DFT results

In<sub>3</sub>Ga<sub>4</sub>BSb<sub>8</sub> (space group P3m1)
functional: PET-OMAD-S (machine-learned potential)
E<sub>f</sub>: 0.06 eV atom⁻¹

CsLiZnS<sub>2</sub> (space group I-4m2)
functional: SCAN+rVV10
E<sub>f</sub>: -1.38 eV atom⁻¹

LaTlS<sub>2</sub> (space group R-3m)
functional: r2SCAN
wavenumber of the lowest-lying optical phonon at the Brillouin zone centre (negative if imaginary): 38.00 cm^-1

TaCo<sub>4</sub>Ge<sub>6</sub> (space group I-42m), cell parameters taken from HfCo<sub>4</sub>Ge<sub>6</sub>
functional: r2SCAN
nearest-neighbor distance averaged over all atoms: 2.334 Å
mean bond length between the Ta site and its 16 nearest neighbours: 3.027 Å

CrAgNi2 (space group F222)
functional: PBEsol
atomic volume: 12.5 Å³ per atom

Cd<sub>2</sub>Zn<sub>3</sub>Se<sub>3</sub>Te<sub>2</sub> (space group R3m)
functional: Stillinger-Weber (force field)
single-crystal elastic constant C44: 22.98 GPa
ν<sub>H</sub>: 0.307
polycrystalline P-wave velocity: 4.082 km s⁻¹
transverse elastic wave velocity in the polycrystal: 2.152 km s⁻¹
Debye temperature from elastic constants: 239.4 K

LaNi (space group Cmcm), +2% biaxial strain in the (001) plane, other dimensions held
functional: r2SCAN
theoretical band gap E<sub>g</sub>: 0.00 eV
measured: unstrained LaNi (Cmcm): band gap 0 eV (a metal, no gap)

GaVSe<sub>4</sub> (space group P-1)
functional: PBEsol
density of states N(E) averaged over approximately E<sub>F</sub> ± 0.4 eV: 0.485 states/eV per atom
largest atomic spin magnetic moment: 0.040 μB
relative energy vs. Pnc2 ordering: -16.82 meV per atom
spin polarization near the Fermi level: 2.41 %

IrAg7 (space group Fm-3m), on the lattice of IrPd7
functional: SevenNet-l3i5 (machine-learned potential)
K<sub>0</sub>: 202 GPa

Ti9O17 (space group P-1), +1% biaxial strain in the (010) plane
functional: PBEsol
atomic volume: 10.5 Å³ per atom
measured: unstrained Ti9O17 (P-1): volume 10.45 Å³/atom (diffraction)

ordered Rb<sub>0.5</sub>Li<sub>1.5</sub>S (space group C2/m)
functional: HSE06
theoretical band gap E<sub>g</sub>: 4.20 eV

NbWMoSe6 (space group P3m1)
functional: GFN1-xTB (tight binding)
remark: doubtful: it relaxed to a cell whose proportions differ from the given one's by over 8%
atomic volume: 18.6 Å³ per atom

La<sub>2</sub>NSeF (space group C2/m)
functional: PBEsol
E<sub>f</sub>: -2.47 eV atom⁻¹

HBr phase III (space group Cmc21), +2.4% biaxial strain in the (001) plane, other dimensions held
functional: rev-vdW-DF2
CBM effective mass: 0.38 m₀

Au<sub>2</sub>AgIn<sub>2</sub>Sn (space group R3m), (0001) plane strained biaxially by -3.6%
functional: PBEsol
density of states N(E) averaged over approximately E<sub>F</sub> ± 0.2 eV: 0.327 states/eV per atom
⟨σ<sub>∥</sub>⟩ (tension positive): -2.745 GPa

K<sub>4</sub>CuBr<sub>5</sub> (space group R3m)
functional: r2SCAN
theoretical minimum direct band gap: 1.424 eV